DFT results

compound; symmetry; case; expt.; method; remark; volume [Å³/atom]
Fe5Mn2Ti; I4/mmm, No. 139; +3% equibiaxial strain in (001); -; DFT (r2SCAN); doubtful; 13.4
Pb2B2SiO7; P-421m, No. 113; -; -; DFT (PBEsol); -; 11.5
orthorhombic Cu2GeSe3; Imm2; +0.75% uniaxial strain along [010]; unstrained Cu2GeSe3 (Cc): volume 21.48 Å³/atom (293 K, diffraction); PET-OMat-S (machine-learned potential); -; 22.4
Si; Pm-3m; -; Si (Fd-3m): volume 20.02 Å³/atom (298 K, diffraction); WC; -; 16.1
Mg2GeO4; P-3m1, No. 164; -; Mg2GeO4 (Fd-3m): volume 10.01 Å³/atom (diffraction); SevenNet-l3i5+D3(BJ) (machine-learned potential); -; 11.1
Ga2Ca5P4; Cmce, No. 64; at 4 GPa; -; PET-OMat-S (machine-learned potential); -; 24.9
YC; Cmcm, No. 63; -; -; DFT (PBEsol); -; 15.6
IrLu5LaSe2; Amm2, No. 38; -; -; DFT (r2SCAN); -; 24.1
Zr3HfP4; P-6m2, No. 187; ordered, space group P-6m2, 15% unlike pairs; -; PET-OMat-S (machine-learned potential); -; 18.6
MnTiF6; Fm-3m; -; -; DFT (LDA); -; 14.7
Ga2ZnBa; Cmcm, No. 63; -; -; DFT (r2SCAN); -; 24.2
C4H6N2S2Sn; Pmmn, No. 59; -; volume 13.92 Å³/atom (174 K, diffraction); HSE06+D3; -; 14.2